At the DFT-PBEsol level, SnSiO4 (P2) shows a volume of 14 Å³ per atom.

According to SevenNet-0 (machine-learned potential), Ti3Fe5 (Im-3m) (-3% biaxial strain in the (001) plane, other dimensions held) has an energy relative to the unstrained cell of 35.28 meV/atom and a mean in-plane stress, positive in tension of -15.91 GPa.

According to HSE06@PBE, AlAsGaP (R3m) (-1% biaxial strain in the (11-20) plane) has a computed smallest direct gap of 2.111 eV.

At the DFT-PBEsol level, Nb3CP2 (R32) shows a density of 6.852 g/cm³, a mean distance to the nearest neighbour of 2.414 Å, a lattice constant a of 5.610 Å, a lattice constant c of 9.407 Å and a mean distance from the Nb site to its 6 nearest neighbours of 2.446 Å.

At the DFT-PBE level, titanium orthosilicate (TiSiO4) (I4_1md) shows a volume of 9 Å³ per atom.

At the DFT (r2SCAN) level, Al2BGaSb4 (Cm) (remark: doubtful: the gap is so narrow that the bands may be inverted) shows a hole mass (harmonic mean over directions) of 0.132 m_e.

At the DFT-PBE level, In6AlSb7 (indium aluminum antimonide) (Cm) shows a formation energy of -0.1 eV per atom.

At the DFT (LDA) level, α-aluminum(III) oxide (R-3c) (at 15 GPa) (remark: without LO-TO splitting) shows a highest zone-center phonon frequency of 819 cm⁻¹. When Al2O3 (corundum, R-3c) at ambient pressure is measured, the highest zone-centre phonon is 751 cm⁻¹ (ceramic, Raman backscattering).

At the DFT-PBE level, Sc3In2N5 (scandium indium nitride) (R-3m) shows a computed band gap of 1.2 eV.

According to PET-OMat-S (machine-learned potential), intermetallic CoPt2Ni (Cmmm) (-1% biaxial strain in the (010) plane) has an energy relative to the unstrained cell of 2.423 meV/atom and a mean in-plane stress, positive in tension of -2.969 GPa.

At the GW (G₀W₀@PBE) level, CrS2Se2W (P3m1) (-3% biaxial strain in the (0001) plane) shows a computed band gap of 1.1 eV.

According to DFT-PBEsol, NbTiSi2 (niobium titanium silicide) (Cmmm) has a computed band gap of 0.0 eV.